Simulation summary

PtSi (space group P213); G0W0@r2SCAN; τe at 2 eV (G₀W₀) 9.5 fs; electron IMFP at 2 eV (G0W0) 7.8 nm; electron IMFP at 5 eV (G0W0) 2.0 nm; G0W0 hole lifetime at 2 eV 18.0 fs; G0W0 hole inelastic mean free path at 2 eV 9.7 nm
AgZn₂BO₄ (space group I4̄2m); r2SCAN; lattice thermal conductivity κa at room temperature from r2SCAN BTE calculations 7.25 W m⁻¹ K⁻¹; lattice contribution to the thermal conductivity along b at room temperature (Boltzmann transport, r2SCAN meta-GGA) 7.25 W m⁻¹ K⁻¹; lattice thermal conductivity κL in the c direction at room temperature from the phonon BTE with the r2SCAN functional 5.29 W m⁻¹ K⁻¹; phonon mean free path at which the normalized cumulative κL reaches 0.5 (BTE with r2SCAN, T = 300 K) 38.9 nm; lattice contribution to the thermal conductivity at room temperature (directional average, single isotope per element, r2SCAN + BTE) 6.76 W m⁻¹ K⁻¹; four-phonon scattering fraction for heat-carrying modes at room temperature from the Boltzmann transport equation with r2SCAN 13.7 %
Na₃Mg₂SbS₆ (space group C2/m); r2SCAN; calculated density 2.97 g/cm3; decomposition energy (negative if stable) -12 meV atom⁻¹; crystal binding energy relative to isolated atoms 3.44 eV per atom
NiTa2O6 (space group P42/mnm), temperature: 300; HSE06; relative contribution of four-phonon processes to the scattering of heat-carrying modes at room temperature, from the Boltzmann transport equation with HSE06 12.0 %; Λ at κ_cum/κL = 0.5 (HSE06 phonon BTE, 300 K) 21.2 nm
Hf₂NiGe (space group P2₁/m); r2SCAN, for the best-conducting or the mean polarisation (remark: above a zero of ε1 at 2.08 eV that is too damped to count); lowest plasmon excitation energy (polarization-averaged or polarized along the best-conducting direction) 17.70 eV
Sc2O3 (space group R-3c); r2SCAN; phonon thermal conductivity κph in the direction where it is highest, from the Boltzmann equation with r2SCAN at room temperature 15.54 W m⁻¹ K⁻¹
Al₂CS (space group Pna2₁); r2SCAN+rVV10; shear modulus 73 GPa; Young's modulus (Y) 183 GPa
Cr₂MoO₆ (space group P4₂/mnm), temperature: 300; Boltzmann equation in r2SCAN+U; average frequency-normalised phonon broadening at room temperature from r2SCAN+U Boltzmann transport calculations 1.05 %; wave-like tunneling fraction of the lattice thermal conductivity at room temperature from the Boltzmann transport equation with r2SCAN+U 2.08 %
delta3-molybdenum mononitride; G0W0@r2SCAN; τe at 2 eV (G₀W₀) 7.0 fs; electron IMFP at 2 eV (G0W0) 2.1 nm; electron IMFP at 5 eV (G0W0) 0.6 nm; G0W0 hole lifetime at 2 eV 6.4 fs; G0W0 hole inelastic mean free path at 2 eV 2.0 nm
Ca₂Au₃In₅ (space group Cmc2₁); r2SCAN+rVV10, with independent particles; thin-film extinction coefficient (k) at λ = 193 nm 1.55; real part of the film's complex refractive index at 193 nm 0.83; film thickness required to reach an optical density of 3 at 193 nm 74 nm
Sc₄BS₃ (space group Cmmm); Meep, on r2SCAN; WGP extinction ratio at 365 nm 12.3 dB; pass-axis transmittance of the wire grid at 365 nm 71 %
Ti₃SnO₈ (space group P2); Boltzmann equation in r2SCAN; Wigner coherence term as a fraction of the total lattice thermal conductivity at room temperature (r2SCAN, Boltzmann transport) 7.67 %; r2SCAN Boltzmann-transport lattice thermal conductivity anisotropy (highest/lowest direction) at room temperature 1.69; lattice contribution to the thermal conductivity along the least conducting axis at room temperature, calculated by solving the BTE with the r²SCAN functional 5.66 W m⁻¹ K⁻¹; average relative linewidth ⟨Γ/ω⟩ at room temperature from the r2SCAN phonon Boltzmann equation 2.16 %; average κL at room temperature (BTE, r2SCAN) 7.79 W m⁻¹ K⁻¹; average lattice thermal conductivity at room temperature for a grain size of 20 nm (r2SCAN) 3.53 W m⁻¹ K⁻¹
pyrochlore gadolinium hafnate; Boltzmann equation in r2SCAN; average relative linewidth ⟨Γ/ω⟩ at room temperature from the r2SCAN phonon Boltzmann equation 11.05 %
Li₂CN₂ (dilithium cyanamide) (space group I4/mmm); r2SCAN; r2SCAN high-frequency relative permittivity 2.62
Rb₂BaBr₄ (space group I4̄2d); PBEsol, with HSE06's band energies; weighted electron mobility μ(m*_DOS/me)^(3/2) 7 cm²/(V s); hole weighted mobility μw (mobility × DOS mass^(3/2)) 5 cm²/(V s); basal-plane hole mobility (tetragonal, trigonal or hexagonal crystal) 0.0 cm²/(V s); electron mobility μn parallel to c (tetragonal, trigonal or hexagonal symmetry) 36 cm²/(V s); ambipolar mobility 1.2 cm²/(V s)
In2SbP (space group R3m); Boltzmann equation in r2SCAN (remark: without scattering by electrons; metallic, and in good metals electrons carry most of the heat; the lattice part leaves out scattering by electrons, so may be too high); r2SCAN Boltzmann-transport lattice thermal conductivity anisotropy (highest/lowest direction) at room temperature 1.24; lattice contribution to the thermal conductivity along the least conducting axis at room temperature, calculated by solving the BTE with the r²SCAN functional 11.26 W m⁻¹ K⁻¹; average κL (r2SCAN, 300 K) 13.1 W m⁻¹ K⁻¹
In₃AlBi₄ (space group P4̄3m), (100) slab; r2SCAN+rVV10; surface formation energy 0.4 J/m^2
Ba₄CaZr₅O₁₅ (space group P4/mmm); r2SCAN; calculated density 5.82 g/cm3; decomposition energy (negative if stable) 40 meV atom⁻¹; crystal binding energy relative to isolated atoms 6.81 eV per atom
Ca3UO6 (space group R-3), (01-12) surface; r2SCAN; valence band maximum below the vacuum level 4.6 eV
Ag2MgSiSe4 (space group I-42m); AMSET without the carriers' screening of phonons (r2SCAN's bands fitted to HSE06's, with spin-orbit coupling); electron mobility at 600 K (AMSET) 107 cm²/(V s); AMSET-calculated power factor (PF) at 600 K, maximised over electron concentration 4.5 μW/(cm K²); AMSET thermopower at n = 10¹⁹ cm⁻³ and T = 600 K -184 μV/K; maximum figure of merit zT under electron doping at 600 K using an assumed lattice thermal conductivity 0.23; μe (AMSET, 600 K, second-best axis) 108 cm²/(V s); electron POP scattering rate at 600 K (undoped crystal) 77.4 per ps
Cu₂PSe₃ (space group Imm2); r2SCAN, from the Fermi surface; ⟨ħω_p⟩ 2.88 eV
Hf₇SiO₁₆ (space group P1); PBE0; optical dielectric constant 4.15; lowest zone-centre optical mode frequency 63 cm⁻¹; highest zone-centre phonon wavenumber with the longitudinal-optical (LO) correction 834 cm⁻¹
BiTe (space group P-3m1); PBEsol; formation energy per atom -0.2 eV per atom [expt.: formation enthalpy -34 kJ/mol (298 K, EMF of concentration cells)]
Rh₃Zn₄ (space group R3̄); r2SCAN; shear modulus 67 GPa; Young's modulus (Y) 179 GPa